Simulation summary

r²SCAN run on molybdenum tantalum vanadium selenide (Mo2TaVSe8) (space group #25) finished: DOS near EF (about ±0.4 eV) = 0.445 states/eV per atom, near-EF spin polarization = -11.79 %, maximum site-projected spin moment = 0.905 μB
PBEsol run on GaN (space group P42/mnm) finished: orientationally averaged effective hole mass (harmonic average) = 0.877 m₀, Hill-averaged shear modulus GH = 88.42 GPa, Young's modulus E in the Hill approximation = 227.2 GPa, elastic constant C11 = 261.8 GPa, elastic constant C12 = 120.5 GPa; vs observed: GaN (P63mc): shear modulus = 118 GPa; GaN (phase not stated): hole mass = 0.6 m_e (4 K); GaN (wurtzite, P63mc): Young's modulus = 287 GPa
rev-vdW-DF2 run on GeI3 (space group #148), at p = 8 GPa finished: V/N = 30.2 Å^3/atom
HSEsol run on Ca2Ir3Pb intermetallic (space group #166) finished: calculated E_gap = 0.00 eV
r²SCAN run on inverse perovskite Yb3AlC finished: R(589 nm) = 59.52 %, n at 589 nm = 1.045, extinction coefficient at 589 nm = 2.478, n at 193 nm = 0.857, extinction coefficient at 193 nm = 1.177
PET-MAD-S 1.6 (machine-learned potential) run on post-aragonite calcium carbonate (space group #59), at p = 2 GPa finished: V/N = 10.3 Å^3/atom; vs observed: CaCO3 (R-3c) at ambient pressure: volume = 12.25 Å³/atom (297 K, diffraction)
r²SCAN run on hafnium titanium boride (HfTi2B4) (space group #71) finished: DOS near EF (about ±0.2 eV) = 0.287 states/eV per atom, Hill-averaged shear modulus GH = 222.5 GPa, Young's modulus E in the Hill approximation = 505.1 GPa, Poisson's ratio (Voigt–Reuss–Hill average) = 0.135, longitudinal wave velocity of the polycrystalline aggregate = 8.499 km/s, polycrystalline shear wave velocity = 5.521 km/s
rVV10 run on Sc2Se2Te (space group #160) (remark: without LO-TO splitting) finished: highest phonon wavenumber at q = 0 (without LO–TO splitting) = 265 cm-1
PBEsol run on strontium zinc arsenide (Sr2Zn2As3) (space group #12), under biaxial strain of -2.4% in the (001) plane finished: ΔE vs. the undeformed cell = 10.19 meV atom⁻¹, average in-plane stress (tensile positive) = -2.791 GPa
LDA run on C18H4I4N4S4 (space group #2), at p = 2 GPa finished: orientationally averaged effective hole mass (harmonic average) = 2.063 m₀
PBEsol run on lead iron tantalate (space group #123), under biaxial strain of -2.4% in the (110) plane (remark: not the ground state) finished: DOS near EF (about ±0.2 eV) = 0.329 states/eV per atom, near-EF spin polarization = -54.79 %, maximum site-projected spin moment = 2.536 μB; vs observed: unstrained Pb2FeTaO6 (alloy, R3m): ordered moment = 3.08 μB (for Fe, 10 K, neutron powder diffraction)
r²SCAN run on Mn3Ga (space group Fm-3m) (remark: not the ground state) finished: heat of formation = 0.00 eV atom⁻¹
LDA run on hafnium zirconium vanadium selenide (HfZrVSe6) (space group #156) finished: magnetization M = 0.20 μB per atom
RPA@r²SCAN run on calcium hafnium nitride (CaHfN2) (space group #141) finished: heat of formation = -1.58 eV atom⁻¹
r²SCAN run on InB4N5 (space group Imm2) finished: orientationally averaged effective hole mass (harmonic average) = 1.029 m₀, median photon energy of the optical transitions = 10.56 eV
PBEsol run on rubidium copper cobalt telluride (RbCuCoTe2) (space group #119) finished: heat of formation = -0.27 eV atom⁻¹
HSE06 run on cadmium zinc oxide (CdZn3O4) (space group #166) finished: calculated minimum direct band gap = 1.949 eV, median photon energy of the optical transitions = 9.064 eV; vs observed: CdZn3O4 (alloy, P63mc): band gap = 2.46 eV (film, near-band-edge luminescence)
HSE06 run on Sn5Ge10Pb (space group #156) finished: DOS near EF (about ±0.4 eV) = 0.062 states/eV per atom
PBEsol run on strontium titanium oxide (SrTi3O7) (space group #11), uniaxial strain ε = -1% along [100] finished: V/N = 12.0 Å^3/atom
PBEsol+SOC run on RePtSe2Te2 (space group #164) (remark: doubtful: the run may have ended in a false, metastable or unconverged electronic or spin state) finished: DOS near EF (about ±0.2 eV) = 0.640 states/eV per atom, maximum site-projected spin moment = 0.519 μB, maximum magnitude of the site-projected orbital moment = 0.100 μB
PBEsol run on Ag2HgSiS4 (space group #31), under biaxial strain of -1.5% in the (001) plane finished: median photon energy of the optical transitions = 4.729 eV, ΔE vs. the undeformed cell = 2.949 meV atom⁻¹, average in-plane stress (tensile positive) = -1.303 GPa
M08-HX run on Na2SiSe3 (space group #36), under biaxial strain of +1% in the (001) plane finished: calculated E_gap = 5.02 eV
HSE06+D3(BJ) run on AsS2 (space group #164) finished: DOS near EF (about ±0.2 eV) = 0.303 states/eV per atom, ⟨vF⟩ = 7.059 10⁵ m/s, ΔE relative to C2/m = 116.2 meV atom⁻¹
HSE06 run on LuBiH2O2S2 (space group Pm) (remark: doubtful) finished: orientationally averaged effective hole mass (harmonic average) = 0.363 m₀
LDA (VWN) run on VPtSe2Te2 (space group #164) finished: magnetization M = 0.17 μB per atom
MS-PBEl run on Ta4Pt5Pd intermetallic (space group #123), uniaxial strain ε = +4.5% along [100] finished: calculated E_gap = 0.00 eV
PBEsol+DMFT run on Ca2Co2Cu (space group Immm) finished: largest screened d-shell local moment in the paramagnetic phase = 0.716 μB, maximum instantaneous local moment of a d shell = 1.460 μB, quasiparticle mass enhancement factor m*/mb = 2.112
HISS run on C9H11ClN2O (space group #2), at p = 1 GPa finished: calculated E_gap = 3.92 eV
PET-OMAD-S (machine-learned potential) run on Zr6FeGaSn (space group P-6), -1% biaxial strain in the (0001) plane finished: ΔE vs. the undeformed cell = 1.466 meV atom⁻¹, average in-plane stress (tensile positive) = -1.113 GPa
HSE06 run on Zn4SeTe2S (space group #8), uniaxial strain ε = -0.8% along [001] finished: lattice parameter a = 15.34 angstrom, lattice constant b = 4.156 angstrom, unit-cell edge length c = 7.087 angstrom, mass density = 5.206 g/cm^3, average distance from each atom to its closest neighbor = 2.468 angstrom, minimum first-shell distance around Zn = 2.357 angstrom
WC run on La2CuO4 (space group Cmce) (remark: doubtful: it includes the strain energy of another functional's geometry) finished: heat of formation = -2.70 eV atom⁻¹
HSE06 run on TaMoAuAl5 intermetallic (space group #25) finished: DOS near EF (about ±0.2 eV) = 0.231 states/eV per atom